First-principles data

[DFT (PBEsol)] AlLa2As3 (P-6m2), under an applied pressure of 1.5 GPa: density of states within about 0.2 eV of the Fermi level = 0.520 states/eV per atom
[DFT (PBE)] PdNi3 (Cmmm): energy of formation = 0.15 eV per atom
[PET-OMAD-S (machine-learned potential)] KLiBi2O6 (R32), at 6 GPa: volume = 12.8 Å³ per atom
[DFT (PBEsol)] ZrTa2C3 (P-3m1), +2.4% uniaxial strain along [0001]: density of states within about 0.2 eV of the Fermi level = 0.293 states/eV per atom, energy relative to the unstrained cell = 9.054 meV/atom, uniaxial stress, positive in tension = 10.61 GPa
[DFT (r2SCAN)] NbMoN2 (P3m1), under an applied pressure of 10 GPa: density of states within about 0.4 eV of the Fermi level = 0.541 states/eV per atom
[DFT (PBEsol)] Al4NAs3 (Amm2): theoretical band gap = 0.00 eV
[DFT (PBE)] Co3Fe (P-6m2): theoretical band gap = 0.00 eV
[DFT (PBEsol)] spinel In2MgO4 (Fd-3m), under an applied pressure of 1.5 GPa: volume = 12.7 Å³ per atom
[hybrid DFT (HSE06)] half-Heusler PtTiGe (F-43m): theoretical smallest direct gap = 2.661 eV
[DFT (r2SCAN)] ZnGeO3 (Pnma): energy of formation = -1.71 eV per atom
[r2SCAN+D4] Bi2Te3 (R-3m): bulk modulus = 28 GPa [experimental value: bulk modulus = 32.5 GPa (alpha, rhombohedral tetradymite)]
[GFN1-xTB (tight binding)] ordered Ge0.5Si2.5N4 (R-3m), under an applied pressure of 12 GPa: theoretical smallest direct gap = 2.595 eV
[SevenNet-l3i5+D3(BJ) (machine-learned potential)] In2Ga3N5 (R3m) (remark: without LO-TO splitting): top optical phonon = 662 cm⁻¹
[PET-OMAD-S (machine-learned potential)] Ga4C3 (R-3m): volume = 12.3 Å³ per atom
[SevenNet-l3i5 (machine-learned potential)] ordered Si0.5Ge0.5 (P6_3/mmc): shear modulus (Hill average) = 22.36 GPa, Young's modulus (Hill average) = 61.84 GPa, energy relative to the P3m1 structure = 247.1 meV/atom
[DFT (PBEsol)] rhombohedral FeBiO3, under an applied pressure of 2.5 GPa: change in volume = -2.149 %
[optB88-vdW] tetragonal BaO2 (I4/mmm): hole mass (harmonic mean over directions) = 3.105 m_e
[DFT (PBEsol)] CuIrAl (Pmmm): density of states within about 0.2 eV of the Fermi level = 0.362 states/eV per atom, mean Fermi velocity = 7.911 10⁵ m/s, shear modulus (Hill average) = 61.70 GPa, Young's modulus (Hill average) = 163.9 GPa, Poisson's ratio (Hill average) = 0.328, longitudinal speed of sound in a polycrystal = 4.975 km/s
[DFT (PBEsol)] ZrGe2O6 (C222): volume = 19.3 Å³ per atom
[WC] La2SSe2 (P-6m2), (10-10) biaxial strain, ε = -1.2%: theoretical band gap = 1.18 eV
[DFT (PBEsol)] ordered Cd0.25Zn0.75O (R3m): lowest optical phonon at the zone centre (negative if imaginary) = 40.30 cm⁻¹
[AM05] rutile SnO2: shear modulus (Hill average) = 82.14 GPa, Young's modulus (Hill average) = 213.8 GPa, elastic constant C11 = 211.2 GPa, elastic constant C12 = 153.7 GPa, elastic constant C13 = 134.8 GPa [experimental value: shear modulus = 101 GPa (single crystal, Voigt-Reuss-Hill average of ultrasonic elastic constants), Young's modulus = 263 GPa (298 K), C11 = 261.7 GPa (cassiterite (rutile structure), 298 K), C12 = 177.2 GPa (single crystal), C13 = 156 GPa (single crystal, ultrasonic pulse superposition)]
[PBE+D3(BJ)] ZrSnS3Se (P3m1), at 1.5 GPa: lattice constant a = 3.649 Å, lattice constant c = 11.45 Å, density = 4.846 g/cm³, mean distance to the nearest neighbour = 2.577 Å, shortest distance from Se to its first shell of neighbours = 2.679 Å, longest distance from Se to its first shell of neighbours = 2.679 Å
[DFT (PBE)] Sn4GeS3Te2 (R3m): volume = 27.2 Å³ per atom